{"compound": "trigonal Hf1 S6 Zr2 (0001)", "space_group": "P-3m1, No. 164", "system": "8.7 Å thick", "method": "PBEsol", "valence band maximum below the vacuum level [eV]": 5.19}
{"compound": "monoclinic Co1 Fe1 Ni1", "space_group": "C2/m, No. 12", "method": "MEAM (force field)", "remark": "without LO-TO splitting", "highest optical phonon frequency at Γ [cm-1]": 289}
{"compound": "rhombohedral ordered LiTa0.5Nb0.5O3", "space_group": "R-3, No. 148", "method": "PBE", "heat of formation [eV/atom]": -2.63}
{"compound": "LiMnAs", "space_group": "P4/nmm", "method": "PBEsol", "lattice parameter a [Å]": 3.679, "lattice constant c [Å]": 6.355}
{"compound": "tetragonal Li1 Rb1 S1 (100)", "space_group": "P4/nmm, No. 129", "system": "8.7 Å thick", "method": "PBEsol", "electron affinity (EA) [eV]": 1.53}
{"compound": "orthorhombic Al1 Co2 Pt1 (110)", "space_group": "Pmmm, No. 47", "system": "8.5 Å thick", "method": "PET-OMat-S (machine-learned potential)", "surface energy σ [J/m2]": 1.46}
{"compound": "Mo4S5SeTe2", "space_group": "Cm", "method": "rev-vdW-DF2", "hole effective mass (harmonic mean over directions) [m_e]": 1.108}
{"compound": "trigonal ordered PtNiGe0.5Si0.5 (11-20)", "space_group": "P3m1, No. 156", "system": "5.9 Å thick", "method": "PBEsol", "surface energy σ [J/m2]": 1.80}
{"compound": "ZrTiSi2", "space_group": "Pmn21", "system": "Ge substituting for Si (next to 2 Si, 4 Ti and 3 Zr), 1 in 16", "method": "r²SCAN+rVV10", "remark": "doubtful: it includes the strain energy of another functional's geometry", "substitutional energy [eV]": 0.29}
{"compound": "GeSiO4", "space_group": "Cmmm", "system": "(010) surface, 15.3 Å film", "method": "HSE06@PBE", "electron affinity (EA) [eV]": 5.02}
{"compound": "zinc blende Si0.5Sn0.5 (110)", "system": "hydrogen-terminated film, 6.4 Å thick", "method": "PBEsol", "centre-to-centre vertical distance between the film's highest and lowest atoms other than hydrogen [Å]": 4.184, "closest contact distance among atoms other than hydrogen [Å]": 2.578}
{"compound": "triclinic As2 Ba2 O8 Pb1", "space_group": "P1, No. 1", "method": "PBEsol", "electron effective mass m* [m_e]": 0.39}
{"compound": "baddeleyite-type TaNO (010)", "system": "5.0 Å thick", "method": "PBEsol", "average nearest-neighbor distance ⟨dNN⟩ [Å]": 1.925, "distance between the top and bottom atomic planes of the slab [Å]": 3.936, "shortest interatomic distance [Å]": 1.877}
{"compound": "orthorhombic In1 O4 Sc1 Zn1", "space_group": "Imma, No. 74", "system": "neutral indium vacancy, simulation box of 28 atoms", "method": "PBE", "calculated largest Eg near the Fermi energy [eV]": 2.188, "calculated E_LUMO − E_HOMO [eV]": 0.000}
{"compound": "trigonal Se", "space_group": "P3121, No. 152", "system": "substitutional bismuth impurity, 1 out of 27", "method": "MACE-MPA-0+D3(BJ) (machine-learned potential)", "remark": "doubtful: it relaxed to a cell whose proportions differ from the given one's by over 8%", "substitutional energy [eV]": -0.24}
{"compound": "trigonal S2 Se4 Sn3", "space_group": "P3m1, No. 156", "system": "neutral tin vacancy (site 3 of 3), pure-element reservoirs, 36-atom supercell", "method": "PBE+D3(BJ)", "remark": "doubtful", "E_f [eV]": 2.93}
{"compound": "rhombohedral Ag4 As2 Sr1 (10-11)", "space_group": "R-3m, No. 166", "system": "3.9 Å thick", "method": "PBE", "work function φ [eV]": 3.32}
{"compound": "tetragonal Se1 Te1 (001)", "space_group": "P4/mmm, No. 123", "system": "9.4 Å thick", "method": "PBE+D4", "work function φ [eV]": 4.06}
{"compound": "D022 VNi3", "space_group": "I4/mmm", "method": "SevenNet-0 (machine-learned potential)", "average volume per atom [Å3/atom]": 11.2, "experiment": "volume = 11.31 Å³/atom (diffraction)"}
{"compound": "orthorhombic Ir1 Pt1 Si2", "space_group": "Pmn21, No. 31", "method": "PBEsol", "DOS near EF (about ±0.4 eV) [states/eV per atom]": 0.149}
{"compound": "HfZrTi2NbN5", "space_group": "Imm2", "method": "r2SCAN", "density [g/cm^3]": 8.162, "average nearest-neighbor distance ⟨dNN⟩ [Å]": 2.178, "lattice parameter a [Å]": 3.121, "b-axis length [Å]": 4.422, "lattice constant c [Å]": 15.58, "average nearest-neighbor distance around Ti (CN = 6) [Å]": 2.195}
{"compound": "stishovite (SiO2)", "space_group": "P42/mnm", "system": "(001) surface, 4.0 Å film", "method": "PBE", "electron affinity (EA) [eV]": 5.08, "experiment": "SiO2 (amorphous): electron affinity = 0.9 eV (300 K, approximate)"}
{"compound": "hexagonal Rh3 W1 (0001)", "space_group": "P63/mmc, No. 194", "system": "10.8 Å thick", "method": "r2SCAN", "remark": "doubtful: it includes the strain energy of another functional's geometry", "surface energy σ [J/m2]": 2.51}
{"compound": "CuPt-ordered In0.5Ga0.5Sb (11-20)", "system": "6.8 Å thick", "method": "PET-OMat-S+D3(BJ) (machine-learned potential)", "surface energy σ [J/m2]": 0.58}